Computed values

When NbMoSi2C4 in P3m1 (P3m1 order with 20% unlike pairs) is calculated with mBEEF, the density of states within about 0.4 eV of the Fermi energy is 0.399 states/eV per atom.

When HfZr3Co4Pd4In4 in P-43m is calculated with DFT (PBEsol), the heat of formation is -0.45 eV per atom.

We ran DFT (r2SCAN) on 2H-AgInO2 in P6_3/mmc, No. 194 and found that its CBM effective mass is 0.32 mₑ.

We ran mBEEF on Hf4S9TeZr in P3m1, No. 156 and found that its density of states within about 0.4 eV of the Fermi energy is 0.178 states/eV per atom.

When GeNi3PdSi3 in R3, No. 146 (uniaxial strain ε = -1% along [11-20]) is calculated with SevenNet-0 (machine-learned potential), the ΔE vs. the undeformed cell is 0.242 meV/atom and the σ (uniaxial, tension positive) is -0.627 GPa.

When STh in Fm-3m, No. 225 is calculated with DFT (PBEsol) (remark: doubtful), the mean magnitude of the group velocity on the Fermi surface is 5.383 10⁵ m/s.

When Si4W3 in I4/mmm, No. 139 is calculated with DFT (PBEsol), the volume per atom is 13.7 Å³/atom.

We ran EAM (force field) on Co4Pd3Pt2 in C2/m and found that its B_0 is 227 GPa.

We ran optB88-vdW on Br2Cl4CsIrRb in I-4m2, No. 119 (+1.2% isotropic strain within the (001) plane) (remark: doubtful: the smearing may have much effect on the result) and found that its magnetic moment is 0.00 μB/atom.

When BaAl2O4 in P6322 is calculated with DFT (PBEsol) (remark: doubtful), the direction-averaged hole mass m_h (harmonic mean) is 3.310 mₑ.

We ran DFT-LDA on Al4Co2CuRu in R-3m, No. 166 and found that its density of states within about 0.2 eV of the Fermi energy is 0.675 states/eV per atom.

When Sn2GeSSe5 in P3m1 is calculated with rVV10, the B_0 is 36 GPa.

We ran r²SCAN+rVV10 on HfTiS2Se2 in Cm and found that its volume per atom is 22.3 Å³/atom.

We ran DFT (PBEsol) on Zn3MgO in Pm-3m and found that its softest optical mode frequency at q = 0 (negative if unstable) is -182.0 1/cm.

When AgCa2Cl6Li in R3, No. 146 (+2% isotropic strain within the (0001) plane) is calculated with hybrid DFT (HSE06), the calculated min. direct gap is 5.255 eV, the direction-averaged hole mass m_h (harmonic mean) is 2.810 mₑ, the ΔE vs. the undeformed cell is 1.861 meV/atom and the average in-plane stress (tensile positive) is 0.885 GPa.

When HfK2Li2Se4 in C2/m, No. 12 is calculated with DFT (PBEsol), the heat of formation is -1.31 eV per atom.

We ran PET-MAD-S 1.6 (machine-learned potential) on LiNaAl2Se4 in I-42m and found that its B_0 is 39 GPa.

We ran DFT (PBEsol) on Pd2SbSc in Fm-3m, No. 225 and found that its volume per atom is 17.3 Å³/atom.

When Ge3Si5Y4 in C2, No. 5 is calculated with DFT (PBEsol), the heat of formation is -0.60 eV per atom.

We ran DFT-LDA on HfNiSi2 in Pmn2_1, No. 31 (in the NiPtSi2 lattice) and found that its density of states within about 0.2 eV of the Fermi energy is 0.304 states/eV per atom.

When Al9NiRu2Ta4 in P4mm, No. 99 is calculated with BEEF-vdW, the density of states within about 0.4 eV of the Fermi energy is 0.698 states/eV per atom.

We ran r²SCAN+D3(BJ) on C22H17N in C2, No. 5 and found that its volume per atom is 9.3 Å³/atom. Experiment gives it a volume of 9.67 Å³/atom (133 K, diffraction).

When FeO6Pb2Sb in Fm-3m, No. 225 is calculated with PET-OMat-S (machine-learned potential) (remark: not the ground state), the softest optical mode frequency at q = 0 (negative if unstable) is -129.7 1/cm.

When STeY2 in P6_3/mmc, No. 194 is calculated with DFT (r2SCAN), the heat of formation is -1.98 eV per atom.